At the r2SCAN meta-GGA level, BaSnHgO2Cl2 [Cm] (on the lattice of SnPbHgO2Cl2) shows an ε(0) of 14.

At the HISS level, Hf2TiCN [R3m] shows a computed electronic band gap of 0.0 eV.

According to DD-r2SCANH+SOC, HgZn4Te5 [R3m] (at 1 GPa) has a computed electronic band gap of 1.2 eV.

At the HSE12s level, Cs2TiBr4Cl2 [I4/mmm] (on the lattice of Rb2TiBr4Cl2) shows a computed electronic band gap of 2.8 eV.

According to DFT (PBEsol), TiSiC2 [R3m] (at 3 GPa) has a volumetric change of -1.525 %.

At the DFT (PBEsol) level, NbTaSi2C4 [P3m1] (-2.4% uniaxial strain along [11-20], other dimensions held) shows an average DOS within approximately ±0.2 eV of the Fermi level of 0.388 states/eV per atom, an energy relative to the unstrained structure of 8.698 meV per atom and a uniaxial stress (tension positive) of -9.682 GPa.

At the HSE12 level, Ti2CuAl [Pmmm] shows an average DOS within approximately ±0.2 eV of the Fermi level of 0.548 states/eV per atom and an average band velocity magnitude at E_F of 4.731 10⁵ m/s.

At the DFT (PBEsol) level, Rb6Cl2IBr3 [C2] shows a hole effective mass m_h* harmonically averaged over directions of 1.891 m_0, an arithmetic mean of the Voigt and Reuss shear moduli of 6.96 GPa, an aggregate Young's modulus Y (VRH) of 17.89 GPa, a maximum phonon frequency at Γ (simulation cell) of 120.5 cm^-1, an enthalpy of mixing ΔH_mix from the Immm end members Rb3ClBr2 and Rb3ClI2 of 3.287 meV per atom and a ν (Hill average) of 0.284.

At the DFT (PBEsol) level, NbRhGe [F-43m] (+1.5% uniaxial strain along [110]) shows a softest optical mode frequency at q = 0 (negative if unstable) of 196.0 cm^-1.

According to DFT (PBEsol), Sn3AuN [Pm-3m] has a mean atomic volume of 20 Å^3/atom.

At the r2SCAN meta-GGA level, Ca2Pd2Zn [Immm] shows an electrical resistivity at 300 K of 9 μΩ·cm.

At the r2SCAN meta-GGA level, HfNiBi [F-43m] (-3% biaxial strain in the (110) plane) shows a mean atomic volume of 19 Å^3/atom.

According to WC, BaGa2Sn3 [P6/mmm] (remark: doubtful: it includes the strain energy of another functional's geometry) has an E_f of -0.3 eV atom⁻¹.

At the r2SCAN meta-GGA level, Na2NbO3F [I4mm] shows a computed electronic band gap of 2.3 eV.

At the r2SCAN meta-GGA level, BaSr3SSe3 [Pmmm] shows a hole effective mass m_h* harmonically averaged over directions of 0.509 m_0, a maximum phonon frequency at Γ (simulation cell) of 196.3 cm^-1 and an enthalpy of mixing ΔH_mix from the Pmmm end members Ba4SSe3 and Sr4SSe3 of 16.90 meV per atom.

According to HSE06 hybrid DFT, BaPtSe [P63/mmc] (on the lattice of BaPtTe) has a computed electronic band gap of 0.0 eV.

According to r2SCAN meta-GGA, Sr4Zn3HgAs4 [P1] has an E_f of -0.9 eV atom⁻¹.

At the DFT (PBEsol) level, Mg4AuCu [I422] shows a computed electronic band gap of 0.0 eV.

According to DFT (PBEsol), Na2HfO3 [C2/c] has an ε(0) of 7.

At the vdW-DF2 level, HfScCu [P4/nmm] shows a mean atomic volume of 20 Å^3/atom.

At the DFT (PBEsol) level, Ba2SrLa3N3O3 [Cm] (remark: doubtful: it relaxed to a cell whose proportions differ from the given one's by over 8%) shows a longitudinal sound speed in the polycrystalline material of 4.377 km s⁻¹, a v_t (polycrystal) of 1.764 km s⁻¹ and an elastic Debye temperature θ_D of 223.6 K.

According to r2SCAN meta-GGA, NbRu [P4/nmm] has a basal-plane resistivity scaling figure of merit (ρ_0λ) of 7.430 10⁻¹⁶ Ω m² and a ρλ along the c-axis of 17.46 10⁻¹⁶ Ω m².

At the DFT (PBEsol) level, Sc6Sn2SiTe3 [C2/m] (remark: doubtful: it relaxed to a cell whose proportions differ from the given one's by over 8%) shows a longitudinal sound speed in the polycrystalline material of 4.583 km s⁻¹, a v_t (polycrystal) of 2.498 km s⁻¹ and an elastic Debye temperature θ_D of 288.2 K.

In experiments on unstrained Ti2Ni (Fd-3m), the volume is 14.94 Å³/atom (diffraction). According to HISS, Ti2Ni [I4/mmm] (+2.4% biaxial strain in the (001) plane) has a mean atomic volume of 15 Å^3/atom.

According to r2SCAN meta-GGA, AgGeNS [C2/c] has an effective mass of electrons of 0.32 m_0.

Experiment gives HfS2 (phase not stated) a band gap of 2.0 eV (bulk). According to optB88-vdW, HfS2 [P63mc] has a computed electronic band gap of 1.1 eV.

According to r2SCAN meta-GGA, YTi2Rh3 [P4/mmm] has a mean atomic volume of 16 Å^3/atom.

At the MACE-MPA-0 (machine-learned potential) level, RuCoNiAl3 [P4mm] (+2% biaxial strain in the (110) plane, other dimensions held) shows a softest optical mode frequency at q = 0 (negative if unstable) of 107.6 cm^-1.

According to r2SCAN meta-GGA, ScPtAgIn [F-43m] has a mean atomic volume of 18 Å^3/atom.

According to r2SCAN+SOC, IrPtRh2 [P2/m] has a mean atomic volume of 14 Å^3/atom.

According to r2SCAN meta-GGA, Mg2CdZn3S6 [P3m1] has a mean atomic volume of 17 Å^3/atom.

At the r2SCAN+D3(BJ) level, Ag2Zn3 [R-3m] shows an average DOS within approximately ±0.2 eV of the Fermi level of 0.211 states/eV per atom.